With DFT (PBEsol), we obtain for F6 Li2 Mn1 (P42/mnm, no. 136) (remark: doubtful) a hole mass (harmonic mean over directions) of 6.723 m_e.
Calculations on Hf2 Ni2 Sn1 (P4/mbm, no. 127) ([100] axis strained uniaxially by +2.25%) with DFT (PBE) yield a lattice constant c of 3.363 Å, a density of 11.50 g/cm³, a mean distance to the nearest neighbour of 2.637 Å, a shortest distance from Ni to its first shell of neighbours of 2.532 Å, a longest distance from Ni to its first shell of neighbours of 2.861 Å and a mean transverse strain of -0.748 %.
Calculations on cubic BaZrO3 (Pm-3m) (+1.5% biaxial strain in the (001) plane) with DFT-LDA yield an energy relative to the unstrained cell of 7.211 meV/atom and a mean in-plane stress, positive in tension of 5.418 GPa.
Calculations on KBiF6 (P42/mcm) with WC yield a volume of 18.1 Å³/atom. Experimentally, KBiF6 (P-4c2) has a volume of 17.33 Å³/atom (diffraction).
With PBE+U, we obtain for La2 O6 Pb1 Ti1 (R-3, no. 148) a volume of 15.5 Å³/atom.
With SevenNet-l3i5 (machine-learned potential), we obtain for Li2AgHF2 (P-3m1) a lowest optical phonon at the zone centre (negative if imaginary) of 40.51 cm⁻¹.
Calculations on Ba2 O6 Sn1 Ti1 (Fm-3m, no. 225) ((001) in-plane biaxial strain of -1%) with DFT-LDA yield a calculated band gap of 2.70 eV.
With DFT (PBE), we obtain for α-TeO2 (P41212, no. 92) a calculated band gap of 2.84 eV. Experiment gives it an optical gap of 3.75 eV (α).
With PET-OMat-S (machine-learned potential), we obtain for Ag1 Zr2 (I4/mmm, no. 139) (under 1.5 GPa) a volume of 21.2 Å³/atom. When Ag1 Zr2 (I4/mmm) at ambient pressure is measured, the volume is 21.08 Å³/atom (diffraction).
Calculations on wurtzite GaAs (P63mc, no. 186) with HSE06 hybrid DFT yield a calculated smallest direct gap of 0.750 eV. In experiments on GaAs (cubic, F-43m), the band gap is 1.42 eV (direct).
With CHGNet 0.3.0 (machine-learned potential), we obtain for As1 Fe6 Sn1 (P-6m2, no. 187) a volume of 13.0 Å³/atom.
Calculations on an atomically thin sheet of Bi1 Br1 S1 (in-plane strain: -0.75%, biaxial) with DFT (PBE) (remark: doubtful: the k-points may have missed a band edge, or a crossing of bands) yield a hole mass (harmonic mean over directions) of 0.815 m_e.
Calculations on Cd3 Hg1 Se7 Zn3 (R3m, no. 160) with PET-OMAD-S (machine-learned potential) yield a lowest optical phonon at the zone centre (negative if imaginary) of 18.87 cm⁻¹.
Calculations on O4 Sc2 Zn1 (Fd-3m, no. 227) ((001) in-plane biaxial strain of +2%) with PET-OMAD-S (machine-learned potential) yield a volume of 12.0 Å³/atom.
With PET-OMat-S (machine-learned potential), we obtain for Hf1 Si4 Ti1 (F222, no. 22) a lowest optical phonon at the zone centre (negative if imaginary) of 152.8 cm⁻¹.
With PET-OMAD-S (machine-learned potential), we obtain for Ni3 S2 Tl2 (R-3m, no. 166) ((10-10) in-plane biaxial strain of +1.5%) an energy relative to the unstrained cell of 2.231 meV/atom and a mean in-plane stress, positive in tension of 1.375 GPa.